tetragonal diiron arsenide (Fe2As) (space group No. 129), nickel substitutional on iron (12-fold site), substitution level 1/16 / GGA-PBEsol / lattice parameter a 3.548 angstrom / c lattice constant 5.812 angstrom / average bond length at the dopant site (12 nearest neighbors) 2.502 angstrom / relative variation of the volume per atom -0.724 %
cubic Rb2OsBr6 (space group No. 225) / GGA-PBEsol / lattice parameter a 10.33 angstrom / ρ_calc 5.060 g cm⁻³ / nearest-neighbor distance averaged over all atoms 2.739 angstrom / minimum atomic pair distance r_min 2.477 angstrom; vs measured: a = 10.352 Å (single crystal, 80 K, single-crystal X-ray diffraction)
orthorhombic MoNiCuAl (space group No. 47) / GGA-PBEsol / lattice parameter a 3.657 angstrom / cell length b 3.697 angstrom / c lattice constant 3.798 angstrom
trigonal Nb2WCN2 (space group No. 156) / GGA-PBEsol / lattice parameter a 2.924 angstrom / c lattice constant 8.566 angstrom
orthorhombic Y2Sc3N5 (space group No. 71), carbon substitutional on nitrogen (site 1 of 3), 10% C-doped / GGA-PBE / lattice parameter a 3.313 angstrom / cell length b 4.719 angstrom / c lattice constant 16.64 angstrom / average bond length at the dopant site (6 nearest neighbors) 2.391 angstrom / relative variation of the volume per atom 1.080 %
tetragonal ordered Hf0.5Ti0.5N (space group No. 123), tungsten substitutional on titanium, substitution level 1/8 / r2SCAN meta-GGA / lattice parameter a 3.112 angstrom / c lattice constant 4.396 angstrom / average bond length at the dopant site (6 nearest neighbors) 2.246 angstrom / relative variation of the volume per atom 0.104 %
rhombohedral PbFe2ZrO6 (space group No. 146) / GGA-PBE / lattice parameter a 5.456 angstrom / c lattice constant 14.30 angstrom
TiW (space group P21/m) / r2SCAN meta-GGA / lattice parameter a 2.769 angstrom / cell length b 4.488 angstrom / c lattice constant 5.277 angstrom
Ta2Si, (101) film, about 10 Å thick / GGA-PBEsol / lattice parameter a 6.139 angstrom / cell length b 7.940 angstrom / nearest-neighbor distance averaged over all atoms 2.565 angstrom / vertical distance between the top and bottom atoms 8.166 angstrom
monoclinic ordered MgS0.5Te0.5 (space group No. 8), bismuth substitutional on tellurium (site 1 of 2), 25% Bi-doped / GGA-PBE / lattice parameter a 15.68 angstrom / cell length b 4.242 angstrom / c lattice constant 7.672 angstrom / average bond length at the dopant site (4 nearest neighbors) 2.823 angstrom / relative variation of the volume per atom 0.656 %
trigonal ordered Cd0.25Zn0.75Te (space group No. 156) / GGA-PBEsol / lattice parameter a 4.348 angstrom / c lattice constant 14.39 angstrom
monoclinic nickel monoaluminide (NiAl) (space group No. 12) / r2SCAN meta-GGA / lattice parameter a 11.11 angstrom / cell length b 2.702 angstrom / c lattice constant 5.045 angstrom / ρ_calc 5.838 g cm⁻³ / nearest-neighbor distance averaged over all atoms 2.439 angstrom / β angle of the conventional unit cell 105.1 degrees; vs measured: NiAl (B2, Pm-3m): density 5.9 g/cm³ (approximate)
cubic zinc selenide / GGA-PBEsol / lattice parameter a 5.638 angstrom / ρ_calc 5.350 g cm⁻³ / nearest-neighbor distance averaged over all atoms 2.441 angstrom / average bond length from Se to its 4 closest atoms 2.441 angstrom; vs measured: a = 5.667 Å (cubic), density 5.26 g/cm³ (cubic)
monoclinic Li4CuFeCl8 (space group No. 12), selenium substitutional on chlorine (next to 1 Fe and 4 Li), 12.5% Se-doped / GGA-PBEsol / lattice parameter a 11.07 angstrom / cell length b 5.133 angstrom / c lattice constant 10.33 angstrom / average bond length at the dopant site (5 nearest neighbors) 2.555 angstrom / relative variation of the volume per atom 1.151 %
rhombohedral graphite (carbon) (space group No. 166) / rev-vdW-DF2 / lattice parameter a 2.466 angstrom / c lattice constant 9.975 angstrom; vs measured: a = 2.461, c = 10.064 Å (β graphite)
η2-AlCu, zinc substitutional on copper (site 3 of 3), substitution level 1/15 / GGA-PBEsol / lattice parameter a 12.01 angstrom / cell length b 4.064 angstrom / c lattice constant 6.869 angstrom / average bond length at the dopant site (11 nearest neighbors) 2.605 angstrom / relative variation of the volume per atom 0.923 %
monoclinic In4Al4As7Sb (space group No. 6), sulfur substitutional on arsenic (site 6 of 7), substitution level 1/14 / GGA-PBE / lattice parameter a 8.509 angstrom / cell length b 4.260 angstrom / c lattice constant 12.03 angstrom / average bond length at the dopant site (4 nearest neighbors) 2.631 angstrom / relative variation of the volume per atom 0.300 %
orthorhombic cuprous oxide (Cu2O) (space group No. 67), with +2.4% equibiaxial strain applied parallel to (110) / GGA-PBE (remark: doubtful) / lattice parameter a 5.840 angstrom
TlGeF3, lead substitutional on thallium in a sheet, substitution level 1/4 / GGA-PBEsol / lattice parameter a 4.885 angstrom / vertical distance between the top and bottom atoms 5.583 angstrom / average bond length at the dopant site (8 nearest neighbors) 2.966 angstrom
hexagonal TaCrC2 (space group No. 187) / GGA-PBE / lattice parameter a 3.578 angstrom / c lattice constant 4.224 angstrom / ρ_calc 9.110 g cm⁻³ / nearest-neighbor distance averaged over all atoms 2.066 angstrom / minimum atomic pair distance r_min 2.066 angstrom
MoSTe (space group P-3m1), I substituting for Te, under -0.8% of biaxial strain in the (0001) plane (on the ordered crystal's own axes), 12.5% I / PBE+D3(BJ) / lattice parameter a 3.292 angstrom / c lattice constant 12.97 angstrom / relative variation of the volume per atom 0.224 %
4H-niobium diselenide (space group No. 187) / r2SCAN+D3(BJ) / lattice parameter a 3.458 angstrom / c lattice constant 25.24 angstrom / ρ_calc 6.374 g cm⁻³ / nearest-neighbor distance averaged over all atoms 2.596 angstrom / average interlayer distance d 6.310 angstrom; vs measured: a = 3.444, c = 25.23 Å (4Ha, 293 K), density 6.28 g/cm³ (layered hexagonal)
monoclinic Sn2Ge4Se3Te3 (space group No. 8), gallium substitutional on tin, substitution level 1/6 / GGA-PBEsol / lattice parameter a 7.094 angstrom / cell length b 12.43 angstrom / c lattice constant 7.309 angstrom / average bond length at the dopant site (6 nearest neighbors) 2.954 angstrom / relative variation of the volume per atom -1.673 %
orthorhombic AgSi4 (space group No. 69) / GGA-PBEsol / lattice parameter a 4.934 angstrom / cell length b 6.081 angstrom / c lattice constant 11.55 angstrom / ρ_calc 4.222 g cm⁻³ / nearest-neighbor distance averaged over all atoms 2.405 angstrom / minimum atomic pair distance r_min 2.372 angstrom
rhombohedral Si7CGe6 (space group No. 160) / GGA-PBEsol / lattice parameter a 3.813 angstrom / c lattice constant 65.55 angstrom
rhombohedral scandium aluminate (ScAlO3) (space group No. 161), cadmium substitutional on aluminum, substitution level 1/8 / DFT-LDA / lattice parameter a 5.081 angstrom / c lattice constant 13.32 angstrom / average bond length at the dopant site (6 nearest neighbors) 2.167 angstrom / relative variation of the volume per atom 4.513 %
orthorhombic KCuS2 (space group No. 63) / GGA-PBEsol / lattice parameter a 5.397 angstrom / cell length b 12.85 angstrom / c lattice constant 6.603 angstrom / ρ_calc 2.419 g cm⁻³ / nearest-neighbor distance averaged over all atoms 2.441 angstrom / minimum atomic pair distance r_min 2.184 angstrom
hexagonal Ba3N (space group No. 193) / GGA-PBE / lattice parameter a 7.718 angstrom / c lattice constant 7.030 angstrom; vs measured: a = 7.642, c = 7.05 Å (experimental cell)
4H-silver / GGA-PBEsol / lattice parameter a 2.875 angstrom / c lattice constant 9.343 angstrom / ρ_calc 10.71 g cm⁻³ / nearest-neighbor distance averaged over all atoms 2.865 angstrom / minimum atomic pair distance r_min 2.865 angstrom; vs measured: a = 2.886, c = 10 Å (diffraction); Ag (cubic close-packed, Fm-3m): density 10.5 g/cm³
monoclinic zinc metastannate (ZnSnO3) (space group No. 12) / GGA-PBE / lattice parameter a 11.42 angstrom / cell length b 3.256 angstrom / c lattice constant 8.430 angstrom / ρ_calc 5.414 g cm⁻³ / nearest-neighbor distance averaged over all atoms 2.007 angstrom / β angle of the conventional unit cell 114.7 degrees
monoclinic PdNiGeSi (space group No. 4) / r2SCAN meta-GGA / lattice parameter a 4.561 angstrom / cell length b 4.383 angstrom / c lattice constant 5.686 angstrom
WMoSe3Te (space group P3m1), Bi substituting for W, 1 in 4 / rev-vdW-DF2 / lattice parameter a 3.409 angstrom / c lattice constant 13.47 angstrom / average bond length at the dopant site (6 nearest neighbors) 2.921 angstrom / relative variation of the volume per atom 4.326 %